First-principles data

## B1 lithium hydride
GGA-PBEsol results
volume: 7.9 Å³/atom
measured: volume 8.45 Å³/atom (diffraction)

## AlB2-type yttrium diboride, -1.5% biaxial strain in the (10-10) plane
PET-MAD-S 1.6 (machine-learned potential) results
energy relative to the unstrained cell: 5.959 meV/atom
mean in-plane stress, positive in tension: -5.357 GPa

## AuCu2Y3 (P-3m1)
GGA-PBE results
volume: 22.0 Å³/atom

## aluminum
LDA results
volume: 15.8 Å³/atom
measured: volume 16.41 Å³/atom (diffraction)

## TlSe-type thallium indium diselenide
GGA-PBEsol results
lowest optical phonon at the zone centre (negative if imaginary): 18.63 cm⁻¹
mean lattice thermal conductivity at 300 K: 0.612 W/(m K)
lattice thermal conductivity across the c axis at 300 K: 0.318 W/(m K)
lattice thermal conductivity along the c axis at 300 K: 1.201 W/(m K)
mean lattice thermal conductivity at 300 K with a single isotope of each element: 0.616 W/(m K)

## rocksalt niobium carbide, +0.8% biaxial strain in the (001) plane
r²SCAN results
volume: 11.4 Å³/atom
measured: unstrained NbC (Fm-3m): volume 11.16 Å³/atom (diffraction)

## InB2N3 (P3m1)
LDA results
bulk modulus: 245 GPa

## MoTa2B6 (R-3m)
GGA-PBE results
volume: 9.1 Å³/atom

## GaAl2P2As (P3m1), +1% biaxial strain in the (0001) plane
GGA-PBEsol results
remark: without LO-TO splitting
highest zone-center phonon frequency: 429 cm-1

## SnIn2Au (P-6m2), on the lattice of AuAg2Sn
r²SCAN results
density of states within about 0.2 eV of the Fermi level: 0.339 states/eV per atom
Drude plasma energy (mean over directions): 9.732 eV
Drude plasma energy (in the basal plane): 9.666 eV
Drude plasma energy (along c): 9.863 eV
resistivity times mean free path, ρλ (mean over directions): 7.800 10⁻¹⁶ Ω m²
resistivity times mean free path, ρλ (in the basal plane): 7.945 10⁻¹⁶ Ω m²

## AuLuGe (P63mc), +1.5% biaxial strain in the (0001) plane
GGA-PBEsol results
lattice constant a: 4.447 Å
lattice constant c: 6.944 Å
density: 12.42 g/cm³
mean distance to the nearest neighbour: 2.736 Å
shortest distance from Au to its first shell of neighbours: 2.647 Å
longest distance from Au to its first shell of neighbours: 2.915 Å
measured: unstrained AuLuGe (P63mc): a = 4.377, c = 7.117 Å (single crystal, 295 K, single-crystal X-ray diffraction)

## calcite-type gallium borate
PET-OMAD-S (machine-learned potential) results
volume: 8.6 Å³/atom
measured: volume 8.53 Å³/atom (100 K, diffraction)

## Nb2AlC MAX phase (P63/mmc), at 2 GPa
PET-OMAD-S (machine-learned potential) results
volume: 14.2 Å³/atom

## ditantalum silicide (I4/mcm)
GGA-PBEsol results
density of states within about 0.2 eV of the Fermi level: 0.557 states/eV per atom
shear modulus (Hill average): 116.0 GPa
Young's modulus (Hill average): 297.6 GPa
elastic constant C11: 355.0 GPa
elastic constant C12: 179.5 GPa
elastic constant C13: 158.8 GPa

## B2 cobalt aluminide
r²SCAN results
density of states within about 0.2 eV of the Fermi level: 0.344 states/eV per atom
mean Fermi velocity: 2.960 10⁵ m/s
Drude plasma energy (mean over directions): 3.795 eV
resistivity times mean free path, ρλ (mean over directions): 19.64 10⁻¹⁶ Ω m²

## K2Pt (Fm-3m)
GW (G₀W₀@PBE) results
calculated band gap: 2.45 eV

## Pt2Ga3 (P-3m1)
r²SCAN results
density of states within about 0.2 eV of the Fermi level: 0.228 states/eV per atom
Drude plasma energy (mean over directions): 5.451 eV
Drude plasma energy (in the basal plane): 6.013 eV
Drude plasma energy (along c): 4.101 eV
resistivity times mean free path, ρλ (mean over directions): 15.26 10⁻¹⁶ Ω m²
resistivity times mean free path, ρλ (in the basal plane): 12.72 10⁻¹⁶ Ω m²

## Hf2NbCN2 (I4mm)
GGA-PBEsol results
lattice constant a: 3.171 Å
lattice constant c: 13.51 Å
density: 11.98 g/cm³
mean distance to the nearest neighbour: 2.217 Å

## rocksalt silver chloride
GGA-PBEsol results
lattice constant a: 5.445 Å
density: 5.898 g/cm³
mean distance to the nearest neighbour: 2.722 Å
mean distance from Ag to its 6 nearest neighbours: 2.722 Å
measured: a = 5.556 Å (rock salt), density 5.57 g/cm³ (NaCl type)

## rocksalt titanium carbide (Fm-3m)
TPSS results
density of states within about 0.4 eV of the Fermi level: 0.154 states/eV per atom

## AlGa2InAs4 (P-4m2)
PBE+D3 results
remark: doubtful: the gap is so narrow that the bands may be inverted
hole mass (harmonic mean over directions): 0.056 m_e

## Zr2NbCN2 (P3m1)
PET-OMAD-S (machine-learned potential) results
formation energy: -1.49 eV/atom

## zinc oxide, +1.6% biaxial strain in the (0001) plane
PET-MAD-S 1.6 (machine-learned potential) results
energy relative to the unstrained cell: 4.128 meV/atom
mean in-plane stress, positive in tension: 3.460 GPa

## GaBPSb (P3m1), +2% biaxial strain in the (0001) plane
PBEsol+D3(BJ) results
remark: doubtful
mean electron effective mass: 0.27 m_e